Simulation summary

Calculations on the (010) surface of Ag₂GeS₂Te (space group Imm2) (11.9 Å slab) with HSE06 yield a calculated VBM–CBM gap of 1.1 eV.
With PBEsol, we obtain for intermetallic Pt₉Li₂Ag (space group P3̄m1) a calculated VBM–CBM gap of 0.0 eV.
With HSE12, we obtain for AgAlSe₂ (silver aluminum selenide) (space group R3̄m) a calculated VBM–CBM gap of 2.1 eV. As measured, AgAlSe2 (I-42d) has a band gap of 2.7 eV (powder, diffuse reflectance).
Calculations on InNiBi (space group F-43m) with PBEsol+DMFT yield a calculated VBM–CBM gap of 0.0 eV.
With PBEsol, we obtain for In₃AsS₃ (space group Cm) a calculated VBM–CBM gap of 0.3 eV.
With SOGGA, we obtain for the (110) surface of TiWMoAl (space group F-43m) (6.6 Å film) a calculated VBM–CBM gap of 0.0 eV.
Calculations on intermetallic Mg₄In₃Ga₂ (space group C2/m) with HSE06 yield a calculated VBM–CBM gap of 0.0 eV.
With MS-B86bl, we obtain for the (101) surface of intermetallic La₂Rh₂Pd (space group P4/mbm) (6.9 Å slab) a calculated VBM–CBM gap of 0.0 eV.
Calculations on the (100) surface of intermetallic CoNi₂Zn (space group I4/mmm) (3.5 Å slab) with PBEsol yield a calculated VBM–CBM gap of 0.0 eV.
With HSEsol, we obtain for 1T-TiSe2 (space group P-3m1) a calculated VBM–CBM gap of 0.0 eV. Measurements on it find a band gap of 0.08 eV (1T, normal (undistorted) phase, single crystal, ARPES).
With HISS, we obtain for the (100) surface of strontium chromium manganese fluoride (SrCrMn₂F₈) (space group Cmmm) (10.5 Å slab) (remark: not the ground state) a calculated VBM–CBM gap of 3.5 eV.
With HSE06, we obtain for a thin (010)-oriented layer of manganese chromium tantalum oxide (MnCr₂TaO₈) (thickness ≈ 10 Å, indices referred to the ordered cell, S substituted for the outermost O) a calculated VBM–CBM gap of 0.0 eV.